DFT-r2SCAN predicts that In₂AlP₂As in I4̄m2, tetragonal has an E_form of -0.47 eV per atom.
DFT (LDA) gives barium strontium magnesium arsenide (BaSrMgAs₂) in Cm, monoclinic an E_form of -1.18 eV per atom.
RPA@r2SCAN gives potassium sulfide (KS) in P6₃/mmc, hexagonal an E_form of -1.20 eV per atom. In experiments on K2S2 (P-62m), the formation enthalpy is -432 kJ/mol (powder, 298.15 K, National Bureau of Standards selected value from evaluated thermochemical measurements).
DFT-r2SCAN gives intermetallic Sr₂MgAg in P4mm, tetragonal an E_form of -0.09 eV per atom.
DFT-r2SCAN predicts that AlYO3 in P21/m has an E_form of -3.05 eV per atom. Experimentally, AlYO3 (perovskite, Pnma) has a formation enthalpy of -3.7589 eV/atom (298 K).
DFT (LDA) gives intermetallic Mg₄PdSn in I422, tetragonal (remark: doubtful: it includes the strain energy of another functional's geometry) an E_form of -0.30 eV per atom.
DFT-PBEsol gives intermetallic Ru₂Ga₃ in I4/mmm, tetragonal an E_form of -0.34 eV per atom.
MACE-MPA-0 (machine-learned potential) gives PbB₂SnO₆ in R3̄, rhombohedral an E_form of -2.14 eV per atom.